| Formula | Symmetry | System | measured | Theory | Remark | Result |
|---|---|---|---|---|---|---|
| Sn3GeO8 | Pmmm | neutral Sn vacancy (site 1 of 3), 24-atom cell | - | HSEsol | - | calculated largest gap near EF 0.467 eV; calculated energy gap between occupied and unoccupied states 0.000 eV; M_tot per cell 4 Bohr magnetons; largest local magnetic moment (spin contribution) 0.583 Bohr magnetons |
| CoNiSi4 | R-3m | (11-20) surface, 5.7 Å film | - | PBEsol | - | ⟨dNN⟩ 2.291 Å; slab thickness between the outermost nuclei 3.828 Å; shortest nearest-neighbor distance 2.274 Å |
| Ni3Sn2Sb2 | C2/m | - | - | PET-OMat-S (machine-learned potential) | - | bulk elastic modulus 98 GPa |
| hexagonal yttrium oxide | P-3m1 | neutral H in an interstitial position (H_i), biaxially strained by +1% in the (0001) plane, cell of 30 atoms | undoped Y2O3 (Ia-3): band gap = 5.6 eV (approximate value) | PBEsol | - | calculated largest gap near EF 3.809 eV; calculated energy gap between occupied and unoccupied states 0.000 eV |
| La3LuZr4O14 | R-3m | - | - | PBE | doubtful: it includes the strain energy of another functional's geometry | energy of mixing ΔE_mix (reference states: La2Zr2O7 and Lu2Zr2O7, both in space group Fd-3m) 4.592 meV/atom |
| PdCd3 | Pm-3m | - | - | PBEsol | - | ΔHf -0.23 eV/atom |
| SnGeO4 | Cmmm | - | - | PBE | - | calculated E_gap 1.00 eV |
| Si2CGe | R3m | neutral Ge on the Si site (Ge_Si) (next to 1 C), periodic cell with 28 atoms | - | PBEsol | - | density of states N(E) averaged over approximately EF ± 0.4 eV 0.145 states/eV per atom |
| pyrite-type germanium dioxide | - | - | - | PBE | - | a-axis lattice constant 4.766 Å |
| ilmenite-type zinc metagermanate | R-3 | (11-20) facet, film thickness 5.0 Å | - | PET-MAD-S 1.6 (machine-learned potential) | - | surface energy γ 1.25 J m⁻² |
| GeSi11 | Cm | neutral Si-site vacancy (V_Si) (site 11 of 11), 36-atom supercell, Ge-rich conditions | - | LDA | doubtful: it includes the strain energy of another functional's geometry | ΔEf 3.52 eV |
| AuSbV2O7 | C2 | - | - | PW91+U | - | calculated largest gap near EF 2.118 eV; calculated energy gap between occupied and unoccupied states 2.118 eV |
| zinc-blende Si0.5Ge0.5 | - | - | - | MS2 | - | cell volume per atom 21.4 Å³/atom |
| alpha-gallium oxide | - | (0001) facet, film thickness 4.5 Å | - | PBEsol | - | E_vac − E_VBM 6.20 eV |
| GaSe | P-6m2 | - | a = 3.755 Å; GaSe (hexagonal, P63/mmc): density = 5.03 g/cm³ | PBE+D3(BJ) | - | a-axis lattice constant 3.773 Å; unit-cell parameter c 15.84 Å; theoretical density 5.056 g/cm3; ⟨dNN⟩ 2.460 Å; average interlayer spacing 7.922 Å |
| hafnium germanate | Cmmm | - | - | LDA | - | average electron effective mass 0.35 m_e |
| GeSi4C | Cm | (010) surface, 5.4 Å film | - | LDA | doubtful: it includes the strain energy of another functional's geometry | surface energy γ 1.62 J m⁻² |
| CdGeN2 | R3m | - | - | PBE | - | a-axis lattice constant 3.345 Å; unit-cell parameter c 17.41 Å; theoretical density 6.290 g/cm3; ⟨dNN⟩ 1.947 Å; shortest nearest-neighbor distance 1.773 Å |
| Ni2CuSn | Ama2 | - | - | PET-OMat-S (machine-learned potential) | without LO-TO splitting | ω_max(Γ) 242 cm^-1 |
| GeSiCSn | R3m | neutral Si-site vacancy (V_Si), -2% biaxial strain in the (0001) plane of the ordered structure, 28-atom supercell, referenced to the pure elements | - | PBE | doubtful | ΔEf 1.42 eV |
| BaCr2As2 | I4/mmm | (101) facet, film thickness 11.5 Å | - | PBEsol | not the ground state; doubtful | slab thickness between the outermost nuclei 10.26 Å |
| Zr3Ti3NiAl2 | Amm2 | - | - | PBE | doubtful: it includes the strain energy of another functional's geometry | ΔHf -0.27 eV/atom |
| B2 AuMg | Pm-3m | (110) facet, film thickness 13.8 Å | - | PBEsol | - | density of states N(E) averaged over approximately EF ± 0.2 eV 0.291 states/eV per atom |
| ordered GaTe0.5Se0.5 | P6_3mc | freestanding sheet, 3 monolayers | - | PBE+D3 | - | direction-averaged hole mass mh (harmonic mean) 1.728 m_e |
| tungsten diselenide | - | neutral W on the Se site (W_Se) in a sheet, 36-atom supercell, Se-rich conditions | - | r²SCAN | doubtful: it includes the strain energy of another functional's geometry | ΔEf 8.23 eV |
| zirconia | P4_2/nmc | (100) facet, film thickness 3.6 Å | bulk ZrO2 (tetragonal, P42/nmc): band gap = 5.8 eV | PBE | - | calculated E_gap 3.49 eV |
| zinc-blende ZrC | F-43m | neutral Zr interstitial, 32-atom cell | - | PBE | doubtful: the moment doesn't fit the electron count, so bands are partly filled on this k-mesh | M_tot per cell 3.551 Bohr magnetons; largest local magnetic moment (spin contribution) 0.221 Bohr magnetons |
| ordered In0.5Ga0.5AlS3 | R3 | - | - | PBEsol | - | theoretical density 3.890 g/cm3; ⟨dNN⟩ 2.401 Å; a-axis lattice constant 6.184 Å; unit-cell parameter c 16.66 Å; avg. distance from Ga to its 6 NNs 2.456 Å; avg. distance from In to its 6 NNs 2.603 Å |
| Cd5ZnP2BiAs | Amm2 | - | - | PET-OMat-S (machine-learned potential) | - | ΔHf 0.02 eV/atom |
| Li2FeNiO4 | I-4m2 | neutral Li vacancy (site 1 of 2), 32-atom cell, from the pure elements | - | LDA | - | ΔEf 3.11 eV |
| ZnTe | F-43m | (110) surface, 8.6 Å film | bulk ZnTe (zinc blende, F-43m): band gap = 2.25 eV | PBE0@PBE | - | calculated E_gap 3.45 eV |
| Na2Li2B2O5 | P1 | - | - | LDA | - | average electron effective mass 0.59 m_e |